{"formula": "thallium chromium sulfide (TlCrS2)", "sg": "R-3m", "xc": "PBE", "remark": "not the ground state; doubtful: it includes the strain energy of another functional's geometry", "E_form [eV per atom]": -0.58}
{"formula": "cobalt nickel antimonide (CoNiSb6)", "sg": "C2/m", "xc": "PBE", "E_form [eV per atom]": -0.16}
{"formula": "TbCo3As", "sg": "P4/nmm", "xc": "PBE", "E_form [eV per atom]": -0.35}
{"formula": "iridium nickel germanide (IrNiGe)", "sg": "P63/mmc", "xc": "PBE", "remark": "doubtful: it includes the strain energy of another functional's geometry", "E_form [eV per atom]": -0.11}
{"formula": "MgAgZnSn", "sg": "F-43m", "xc": "optB88-vdW", "remark": "doubtful: it includes the strain energy of another functional's geometry", "E_form [eV per atom]": 0.02}
{"formula": "BeTeO4", "sg": "I-4", "xc": "r2SCAN", "E_form [eV per atom]": -1.48}
{"formula": "Cd2GeSiO6", "sg": "R3", "xc": "r2SCAN", "E_form [eV per atom]": -1.92}
{"formula": "zirconium(III) nitride", "sg": "P63/mmc", "xc": "rev-vdW-DF2", "E_form [eV per atom]": -1.92, "expt.": "ZrN (B1, Fm-3m): formation enthalpy = -365.5 kJ/mol"}
{"formula": "hafnium tantalum nitride (HfTa2N3)", "sg": "P2/m", "xc": "r2SCAN", "E_form [eV per atom]": -1.32}
{"formula": "tetragonal palladium difluoride", "xc": "PBE", "remark": "doubtful: it includes the strain energy of another functional's geometry", "E_form [eV per atom]": -1.04, "expt.": "formation enthalpy = -495 kJ/mol (at 298 K, by solution calorimetry)"}
{"formula": "Sc7InN8", "sg": "P2/m", "xc": "PET-OMat-S+D3(BJ) (machine-learned potential)", "E_form [eV per atom]": -1.84}
{"formula": "In6GaSb7", "sg": "R3m", "xc": "revPBE", "remark": "doubtful: it includes the strain energy of another functional's geometry", "E_form [eV per atom]": -0.15}
{"formula": "Zn2In2O5", "sg": "P63/mmc", "xc": "SevenNet-l3i5 (machine-learned potential)", "E_form [eV per atom]": -1.44}
{"formula": "cadmium mercury sulfide (Cd3HgS4)", "sg": "Pm", "xc": "PBEsol", "E_form [eV per atom]": -0.54}
{"formula": "ruthenium silicide (Ru3Si2)", "sg": "P-6m2", "xc": "r2SCAN", "E_form [eV per atom]": -0.12}
{"formula": "tin zinc oxide (SnZnO2)", "sg": "P4/nmm", "xc": "PBE", "remark": "doubtful: it includes the strain energy of another functional's geometry", "E_form [eV per atom]": -1.10}
{"formula": "potassium tantalum bismuth oxide (K2TaBiO6)", "sg": "Fm-3m", "xc": "r2SCAN+D3(BJ)-ATM", "E_form [eV per atom]": -2.12}
{"formula": "aluminum tantalum niobium oxide (Al2TaNbO8)", "sg": "Cm", "xc": "WC", "E_form [eV per atom]": -2.97}
{"formula": "zirconium titanium nitride (Zr5TiN6)", "sg": "P-3m1", "xc": "LDA", "remark": "doubtful: it includes the strain energy of another functional's geometry", "E_form [eV per atom]": -2.12}
{"formula": "AlB3P4", "sg": "Imm2", "xc": "vdW-DF", "remark": "doubtful: it includes the strain energy of another functional's geometry", "E_form [eV per atom]": 0.04}
{"formula": "ZrCSi2Te8", "sg": "P3m1", "xc": "PET-OMAD-S (machine-learned potential)", "remark": "doubtful: it includes the strain energy of another functional's geometry", "E_form [eV per atom]": 0.60}
{"formula": "Mg5Se2Te3", "sg": "I-4m2", "xc": "RPBE", "E_form [eV per atom]": -1.03}
{"formula": "rubidium cadmium phosphide (RbCd4P3)", "sg": "R-3m", "xc": "PET-OMat-S (machine-learned potential)", "E_form [eV per atom]": -0.19}
{"formula": "manganese rhodium arsenide (MnRhAs)", "sg": "P-62m", "xc": "PBEsol", "remark": "doubtful: two programs disagree under PBEsol", "E_form [eV per atom]": -0.34}
{"formula": "hafnium titanium silicide (HfTi3Si4)", "sg": "Pmm2", "xc": "r2SCAN", "remark": "doubtful: it includes the strain energy of another functional's geometry", "E_form [eV per atom]": -0.49}
{"formula": "low cristobalite (silicon(IV) oxide)", "xc": "r2SCAN", "remark": "doubtful: it includes the strain energy of another functional's geometry", "E_form [eV per atom]": -3.05, "expt.": "formation enthalpy = -909.5 kJ/mol (α-cristobalite, 298 K)"}
{"formula": "Ga2BP3", "sg": "Imm2", "xc": "PET-MAD-S 1.6 (machine-learned potential)", "E_form [eV per atom]": -0.38}
{"formula": "AgSbO2", "sg": "P4mm", "xc": "LDA", "remark": "doubtful: it includes the strain energy of another functional's geometry", "E_form [eV per atom]": -0.80}
{"formula": "MoTiCN", "sg": "P4/mmm", "xc": "LAK", "remark": "doubtful: it includes the strain energy of another functional's geometry", "E_form [eV per atom]": -0.62}
{"formula": "Co9Zn7Sb2As6", "sg": "Fm-3m", "xc": "PBE", "E_form [eV per atom]": -0.13}
{"formula": "intermetallic YHg", "sg": "Pm-3m", "xc": "WC", "E_form [eV per atom]": -0.61}
{"formula": "stannous selenide", "case": "two-dimensional structure", "xc": "PBEsol", "E_form [eV per atom]": -0.35}